According to LDA, Sn2MnSe3S3 (space group #8) has a maximum spin magnetic moment on a single atom of 3.113 Bohr magnetons.
According to GLLB-SC, cubic SrSnO3 (space group Pm-3m) (+3% biaxial strain in the (111) plane, other dimensions held) (remark: doubtful) has a directional harmonic mean hole mass ⟨1/mh*⟩⁻¹ of 1.278 m_0.
According to r2SCAN, Pd3Co3Pt2Ni2 (space group #99) has a total magnetic moment per atom of 1.0 μB per atom.
At the MS1 level, Zr4RuAlC2 (space group #187) shows a formation energy per atom of -0.6 eV atom⁻¹.
At the MACE-MPA-0 (machine-learned potential) level, Lu3GaO (space group Pm-3m) shows a Voigt–Reuss–Hill shear modulus of 38.31 GPa, a VRH Young's modulus of 100.5 GPa, a c11 of 144.8 GPa, a c12 of 61.30 GPa, a c44 of 36.17 GPa and a Poisson's ratio from the Hill-averaged bulk and shear moduli of 0.312.
According to HSE06+D3(BJ), TiS2 (space group #12) has a theoretical minimum direct band gap of 1.226 eV.
According to HSE06+D3(BJ), C10Br8N2 (space group #14) (external pressure of 1 GPa) has a theoretical minimum direct band gap of 3.411 eV.
At the PET-OMat-S (machine-learned potential) level, CaMn2Sb2 (space group P-3m1) (+1% biaxial strain in the (0001) plane) (remark: not the ground state; doubtful: it relaxed to a cell whose proportions differ from the given one's by over 8%) shows a strain energy of 1.033 meV per atom and a ⟨σ∥⟩ (tension positive) of 0.640 GPa.
At the rVV10 level, C20H8Cl2Mn2O8S2 (space group #2) shows a Voigt–Reuss–Hill shear modulus of 5.22 GPa, a VRH Young's modulus of 13.83 GPa and a Poisson's ratio from the Hill-averaged bulk and shear moduli of 0.326.
According to HISS, AgZnBi (space group C2/m) (-1.2% biaxial strain in the (010) plane) has a theoretical band-gap energy of 0.0 eV.
At the rev-vdW-DF2 level, SbSe2 (space group #12) shows a volume per atom of 28 Å³ per atom.
According to HSE06+D3(BJ), C10H10Cl2HgN6O2 (space group P-1) (at 4.5 GPa) has a volume per atom of 9 Å³ per atom. Measurements on C10H10Cl2HgN6O2 (P-1) at ambient pressure find a volume of 11.54 Å³/atom (298 K, diffraction).
According to EAM (force field), CoPtCu6 (space group P-6m2) has a lowest ω_opt(Γ) (< 0 if imaginary) of 90.97 1/cm.
At the HSE06 level, AgCuSe (space group #194) shows a N(E) within ~0.2 eV of EF of 0.014 states/eV per atom.
At the r2SCAN level, TaWIr6 (space group #187) shows a N(E) within ~0.2 eV of EF of 0.441 states/eV per atom.
At the HSE06 level, Pd4In3Sn3 (space group #10) shows a theoretical band-gap energy of 0.0 eV.